DFT results

Within r2SCAN, Pt<sub>2</sub>CoCr (#123) (remark: without LO-TO splitting) is found to have a highest phonon wavenumber at q = 0 (without LO–TO splitting) of 246 cm-1.

N<sub>2</sub>O (#62) was studied in PET-OMAD-S+D3(BJ) (machine-learned potential), where its lowest zone-center optical phonon frequency (negative if imaginary) equals -75.73 cm-1.

Within optB88-vdW, scheelite-type VLuO<sub>4</sub> (remark: doubtful: it includes the strain energy of another functional's geometry) is found to have a formation energy from the elements of -3.2 eV/atom.

IrV<sub>8</sub> (#139) was studied in r2SCAN (remark: without LO-TO splitting), where its highest phonon wavenumber at q = 0 (without LO–TO splitting) equals 345 cm-1.

InAgTe<sub>2</sub> (#121) (+1% biaxial strain parallel to (110), zero out-of-plane strain) was studied in DD-r2SCANH, where its calculated VBM–CBM gap equals 1.9 eV. In experiments on unstrained InAgTe2 (I-42d), the band gap is 1.03 eV.

Within HSE06, SnLa<sub>3</sub> (#139) is found to have a DOS near E<sub>F</sub> (about ±0.2 eV) of 1.009 states/eV per atom and a Fermi velocity averaged over the Fermi surface of 4.284 10⁵ m/s.

Within PBEsol+DMFT, Mn<sub>3</sub>Al<sub>2</sub>Hf (#123) ([100]–[001] shear strain: +5.4%) is found to have a maximum PM-phase persistent d-shell moment of 2.820 μ_B and a largest instantaneous d-shell magnetic moment of 3.135 μ_B.

Within WC, ScZr2PdCu2Al3 (Amm2) is found to have a formation energy from the elements of -0.6 eV/atom.

Within PET-MAD-S 1.6 (machine-learned potential), PNO (I212121) (-3% biaxial strain in the (010) plane) is found to have an average volume per atom of 12 A^3/atom.

Within r2SCAN+D3(BJ), NbScSi (#129) is found to have an average volume per atom of 18 A^3/atom.

Within PET-MAD-S 1.6 (machine-learned potential), LuKFr<sub>2</sub>I<sub>6</sub> (#225) (remark: without LO-TO splitting) is found to have a highest phonon wavenumber at q = 0 (without LO–TO splitting) of 136 cm-1.

W<sub>2</sub>Ta (#227) was studied in r2SCAN, where its density ρ equals 17.59 g/cc, its ⟨d<sub>NN</sub>⟩ equals 2.788 Å, its lattice parameter a equals 7.456 Å and its W-site bond length averaged over the 6 nearest neighbours equals 2.636 Å.

ZrHf<sub>2</sub>Se<sub>4</sub>S<sub>2</sub> (#8) was studied in DSH, where its calculated VBM–CBM gap equals 1.4 eV.

Within RPA@r2SCAN, Zr<sub>5</sub>Sc (#189) is found to have a formation energy from the elements of 0.0 eV/atom.

Within r2SCANh, GaAgSeTe (#24) (using the AgInSeTe cell parameters) is found to have a calculated direct band gap of 0.976 eV.

Within SevenNet-l3i5 (machine-learned potential), SrMgOTe (P63mc) is found to have a formation energy from the elements of -1.9 eV/atom.

Pd<sub>2</sub>HfMg (#225) was studied in r2SCAN, where its formation energy from the elements equals -0.7 eV/atom.

Within PBEsol, AgAu<sub>2</sub>Cu<sub>2</sub> (#15) is found to have a compression modulus of 158 GPa.

PtV<sub>3</sub>Hf<sub>2</sub> (#166) was studied in LDA, where its DOS near E<sub>F</sub> (about ±0.2 eV) equals 0.844 states/eV per atom.

KNO<sub>3</sub> (#155) was studied in HSE06, where its formation energy from the elements equals -1.0 eV/atom. Experimentally, KNO3 (niter, Pnma) has a formation enthalpy of -117.76 kcal/mol (298 K).

D022 Pt<sub>3</sub>V (#139) (+3% biaxial strain parallel to (100), zero out-of-plane strain) was studied in HSE06, where its DOS near E<sub>F</sub> (about ±0.2 eV) equals 0.627 states/eV per atom, its degree of spin polarisation around E<sub>F</sub> equals 49.24 %, its largest local magnetic moment (spin contribution) equals 2.054 μ_B, its E<sub>strain</sub> equals 37.47 meV/atom and its average in-plane stress (σ<sub>xx</sub> + σ<sub>yy</sub>)/2 (tensile > 0) equals 12.47 GPa. Experiment gives unstrained Pt3V (phase not stated) an ordered moment of 1 μB (for V, 1.7 K, atomically ordered).

Within r2SCAN+D3(BJ), Pt<sub>2</sub>BrCl<sub>5</sub>I<sub>2</sub> (#8) (remark: doubtful) is found to have a relative permittivity ε<sub>r</sub> (electronic contribution, averaged over directions) of 7.650 and a mean long-wavelength refractive index of 2.766.

Within r2SCAN, NbAsS (#71) (uniaxial strain ε = -3% along [001]) is found to have a DOS near E<sub>F</sub> (about ±0.2 eV) of 0.705 states/eV per atom, an E<sub>strain</sub> of 6.180 meV/atom and a longitudinal stress in uniaxial tension (+) or compression (−) of -3.787 GPa.

Within r2SCAN, ZnIn<sub>2</sub>Hf (#119) (remark: without LO-TO splitting) is found to have a highest phonon wavenumber at q = 0 (without LO–TO splitting) of 175 cm-1.

AgIn (Pmma) was studied in HSE06 (remark: doubtful: it includes the strain energy of another functional's geometry), where its formation energy from the elements equals 0.0 eV/atom.

In2MnZnF6 (Fm-3m) was studied in MN12-SX, where its calculated VBM–CBM gap equals 3.7 eV.

Within LDA, W2Mo2Te5Se3 (Pm) is found to have an electron effective mass m* of 0.75 m_e.

CaMgS2 (P4/mmm) was studied in PBEsol, where its lowest zone-center optical phonon frequency (negative if imaginary) equals 113.0 cm-1, its relative permittivity ε<sub>r</sub> (electronic contribution, averaged over directions) equals 5.548, its isotropic average of the lattice thermal conductivity tensor at room temperature equals 5.510 W m⁻¹ K⁻¹, its basal-plane (⊥ c) lattice thermal conductivity at room temperature equals 5.759 W m⁻¹ K⁻¹, its lattice thermal conductivity in the c direction at room temperature equals 5.011 W m⁻¹ K⁻¹ and its Tr(κ<sub>L</sub>)/3 at room temperature with zero isotopic mass variance equals 5.575 W m⁻¹ K⁻¹.

Within r2SCAN+rVV10, Zr<sub>3</sub>SSe<sub>5</sub> (#156) is found to have an average volume per atom of 25 A^3/atom.

Within SevenNet-l3i5 (machine-learned potential), CsInW2O8 (P-3m1) (-3% biaxial strain in the (10-10) plane, other dimensions held) is found to have an E<sub>strain</sub> of 6.041 meV/atom and an average in-plane stress (σ<sub>xx</sub> + σ<sub>yy</sub>)/2 (tensile > 0) of -1.583 GPa.

Within LDA, KP<sub>3</sub> (#140) is found to have an average volume per atom of 27 A^3/atom.

Within RPA@r2SCAN, SnCaP<sub>2</sub>O<sub>8</sub> (#12) is found to have a formation energy from the elements of -2.5 eV/atom.